First-principles data

* trigonal Cd2AsCl in #156: DFT-PBE unit cell dimension a 4.504 Å, cell parameter along the c axis 7.071 Å, theoretical density 4.481 g/cm^3, average distance from each atom to its closest neighbor 2.647 Å, minimum first-shell distance around Cd 2.568 Å, first-shell Cd bond distance (max.) 2.842 Å
* SnCl4 in P2/c, +1.6% biaxial strain in the (001) plane: r2SCAN+D3(BJ) mean atomic volume 27 Å3/atom
* rhombohedral CsKH6GeO6 in #146: DFT-r2SCAN (remark: doubtful) cell parameter along the c axis 12.33 Å
* monoclinic HfVNb2N4 in #10, (100) biaxial strain, ε = +1.6%: WC near-Fermi-level density of states (DOS, window half-width ≈ 0.2 eV) 0.551 states/eV per atom
* η-AuSn4 in #68, (001) biaxial strain, ε = +0.5%: DFT-PBEsol theoretical E_gap 0.0 eV
* MgCdZn2O4 in P3m1: DFT-PBEsol formation energy from the elements -1.8 eV/atom
* cubic ordered PbSn0.75Ge0.25 in #215: DFT-r2SCAN formation energy from the elements 0.2 eV/atom
* orthorhombic ordered Zr0.25Ti0.75Si2 in #21: DFT-PBE (remark: doubtful: it includes the strain energy of another functional's geometry) formation energy from the elements -0.5 eV/atom
* tetragonal TeSe in #139: BLYP (remark: doubtful: it includes the strain energy of another functional's geometry) formation energy from the elements 0.3 eV/atom
* K2InBiI6 in Fm-3m, at 3 GPa: AM05 mean atomic volume 42 Å3/atom
* NaTaS3 in R3c: DFT-PBEsol theoretical E_gap 0.8 eV
* cubic WO3: vdW-DF-cx mean atomic volume 14 Å3/atom [experiment: WO3 (P21/c): volume 13.22 Å³/atom (diffraction)]
* tetragonal SiZrO4 in #119: DFT-PBE unit cell dimension a 3.753 Å, cell parameter along the c axis 9.958 Å, theoretical density 4.340 g/cm^3, average distance from each atom to its closest neighbor 1.845 Å, minimum first-shell distance around O 1.752 Å, first-shell O bond distance (max.) 1.899 Å [experiment: SiZrO4 (phase not stated): density 4.65 g/cm³]
* trigonal TaRu3N4 in #164: DFT-PBE near-Fermi-level density of states (DOS, window half-width ≈ 0.2 eV) 0.784 states/eV per atom, spin polarisation near the Fermi level -11.93 %
* monoclinic KAu3S2 in #12: PET-MAD-S 1.6+D3(BJ) (machine-learned potential) (remark: doubtful: it relaxed to a cell whose proportions differ from the given one's by over 8%) minimum optical phonon frequency ω_min at the Γ point (imaginary modes negative) 24.23 cm-1
* orthorhombic TiNbGe2 in #38, (100) biaxial strain, ε = +0.75%: DFT (LDA) (remark: doubtful: it includes the strain energy of another functional's geometry) strain-induced change in total energy 3.565 meV atom⁻¹
* orthorhombic Ni3SSe2 in #63: DFT-r2SCAN mean atomic volume 17 Å3/atom
* hexagonal ReSeTe in #187: DFT (LDA) near-Fermi-level density of states (DOS, window half-width ≈ 0.2 eV) 0.978 states/eV per atom
* hexagonal Ba6GeN2Te in #187, (0001) biaxial strain, ε = +1%: PET-MAD-S 1.6 (machine-learned potential) mean atomic volume 33 Å3/atom
* orthorhombic HfTeO4 in #65: SevenNet-l3i5 (machine-learned potential) mean atomic volume 14 Å3/atom
* TaNb3As2P2 in Cm, +0.5% biaxial strain in the (001) plane: DFT-PBEsol unit cell dimension a 11.99 Å, unit-cell parameter b 3.381 Å, cell parameter along the c axis 6.759 Å, theoretical density 8.491 g/cm^3, average distance from each atom to its closest neighbor 2.540 Å, minimum first-shell distance around P 2.508 Å
* cubic LaPtSb in #216: DFT-PBEsol (remark: without LO-TO splitting) maximum zone-center phonon frequency (no LO-TO splitting) 155 cm-1
* Pt3NiGe2Si2 in Pm: DFT-PBEsol minimum first-shell distance around Si 2.348 Å, first-shell Si bond distance (max.) 2.807 Å
* MnNiCl4, sheet: DFT-PBE VBM depth below vacuum 6.1 eV